DFT results

Within PBEsol+D3(BJ), B3 BeTe (+6.75% shear strain between [110] and [001]) (remark: without LO-TO splitting) is found to have a highest optical phonon frequency at Γ of 509 cm-1. In experiments on BeTe (F-43m), the highest zone-centre phonon is 461 cm⁻¹ (film, Raman scattering). Within GGA-PBEsol, 3C-SiC in F-43m (-0.5% biaxial strain in the (111) plane) is found to have an E_strain of 1.062 meV/atom and an avg. in-plane stress (+ = tension) of -3.030 GPa. Within r²SCAN, WMgO4 in I4_1/a is found to have a conduction-band effective mass of 1.40 m₀. Within PET-OMAD-S (machine-learned potential), Mg2AuN in R3m is found to have a ΔH_f of -0.6 eV per atom. SiGe in Fmmm (at 1 GPa) was studied in M06-SX, where its calculated band gap equals 0.3 eV. Measurements on Si0.5Ge0.5 (alloy, amorphous) find an optical gap of 1.43 eV (film, hydrogenated a-Si,Ge:H, about 50 at.% Ge, magnetron sputtered, Tauc plot). Within HSE, Ga2Zn2Y in I4/mmm is found to have a lowest Γ-point phonon frequency excluding acoustic modes (imaginary reported as negative) of 78.73 cm-1. Within GGA-PBEsol, KRb2BiF6 in R3 is found to have a calculated band gap of 4.9 eV. Within GGA-PBEsol, Sn2NiBa in R-3m is found to have a θ_D from the mean sound velocity of 237.9 K. Within r²SCAN, K5ClI4 in Immm is found to have a lowest Γ-point phonon frequency excluding acoustic modes (imaginary reported as negative) of 14.59 cm-1, a mean electronic dielectric constant ε_∞ of 2.648 and a directionally averaged long-wavelength refractive index of 1.627. Within N12, Sc2O2S in P-3m1 is found to have a conduction-band effective mass of 0.84 m₀. SnCsH in Ama2 was studied in BEEF-vdW, where its atomic volume equals 37 Å³ per atom. Within BEEF-vdW, Ti2S2SeTe in P3m1 is found to have a ΔH_f of -1.1 eV per atom.